Measurements on Ti (P63/mmc) find a shear modulus of 44 GPa, a Young's modulus of 116 GPa (α, hcp, annealed), a C11 of 162 GPa (hexagonal, single crystal, 298 K) and a C12 of 90 GPa (single crystal). We ran r²SCAN on α-titanium and found that its mean density of states in a window of roughly ±0.2 eV centred on EF is 0.902 states/eV per atom, its mean carrier speed at the Fermi energy is 3.017 10⁵ m/s, its isotropic shear modulus μ (Hill approximation) is 52.69 GPa, its VRH Young's modulus is 137.5 GPa, its elastic tensor component C11 is 188.5 GPa and its elastic tensor component C12 is 89.14 GPa. When As3 I3 Sb4 (Cm) (+1.5% uniaxial strain along [001]) is calculated with DFT-LDA, the mean density of states in a window of roughly ±0.2 eV centred on EF is 0.171 states/eV per atom.